First-principles data

When Pt2Li3Sb2 (P-4m2) (no spin) is calculated with r2SCAN meta-GGA, the mean atomic volume is 17.2 A^3/atom.
We ran DFT (PBE) on Bi2AuBa5 (I4/mcm) and found that its mean atomic volume is 42.7 A^3/atom.
We ran r2SCAN meta-GGA on Sr3Fe3O8 (Pmmm) and found that its mean atomic volume is 12.2 A^3/atom.
When Be4NaO4 (P-6m2) is calculated with r2SCAN+rVV10, the mean atomic volume is 18.0 A^3/atom.
When Zn2MgP2 (Ibca) is calculated with r2SCAN meta-GGA, the mean atomic volume is 19.2 A^3/atom.
We ran r2SCAN meta-GGA on TaAcMgRaO6 (P21/m) and found that its mean atomic volume is 13.7 A^3/atom.
When AgLi2AsSe4 (Pmn21) is calculated with r2SCAN meta-GGA, the mean atomic volume is 24.4 A^3/atom.
We ran r2SCAN meta-GGA on MnLaAsH (P4/nmm) and found that its mean atomic volume is 17.9 A^3/atom.
When Sc3LaO6 (P63/m) is calculated with DFT (PBE), the mean atomic volume is 13.8 A^3/atom.
We ran r2SCAN+rVV10 on AlNdTeO6 (P312) and found that its mean atomic volume is 12.5 A^3/atom.
We ran r2SCAN meta-GGA on Zr3Sc2Si4 (P21/c) and found that its mean atomic volume is 18.9 A^3/atom.
When ScF3 (scandium fluoride) (P6/mmm) is calculated with PBE0, the mean atomic volume is 17.9 A^3/atom. Experimentally, it has a volume of 17.69 Å³/atom (305 K, diffraction).
When AsCl5 (Pmmn) is calculated with rev-vdW-DF2, the mean atomic volume is 27.9 A^3/atom.
When Li2Zr2CN2 (R-3m) is calculated with r2SCAN meta-GGA, the mean atomic volume is 11.0 A^3/atom.
We ran r2SCAN meta-GGA on InRu2Sc6 (Immm) and found that its mean atomic volume is 21.3 A^3/atom.
When K2S2O7 (potassium pyrosulfate) (C2) is calculated with HSE06 hybrid DFT, the mean atomic volume is 19.1 A^3/atom. In experiments on K2S2O7 (C2/c), the volume is 14.95 Å³/atom (diffraction).